RaSrMgP₂ (Cmc2₁); r2SCAN+rVV10; V/N: 28.7 Å³ per atom
Sm₂H₄Se (R3̄m); HSE06+D3; V/N: 12.8 Å³ per atom
Y₆MgRh₂ (Immm); DFT-r2SCAN; V/N: 26.5 Å³ per atom
PrLuSe₃ (Cmcm); DFT-r2SCAN; V/N: 26.4 Å³ per atom; vs experiment: volume = 25.67 Å³/atom (193 K, diffraction)
Ti₃NbIn₂C₂ (P3m1); DFT-PBEsol; V/N: 14.8 Å³ per atom
LaTa₂SbO₉ (Cmcm); r2SCAN+D4; V/N: 13.4 Å³ per atom
FeB-type HfB; DFT-PBEsol; V/N: 12.7 Å³ per atom
Y₄Pd₃Ga (Pmm2); DFT-r2SCAN; V/N: 22.7 Å³ per atom
Ba₅Bi₃ (P6₃/mcm); r2SCAN+rVV10; V/N: 44.2 Å³ per atom
Ho₂Mg (I4/mmm); r2SCAN+rVV10; V/N: 28.3 Å³ per atom
Rh₂HfSi (Cmcm); DFT-r2SCAN; V/N: 15.1 Å³ per atom
USe₂Br₂ (P1̄); r2SCAN+rVV10; V/N: 31.1 Å³ per atom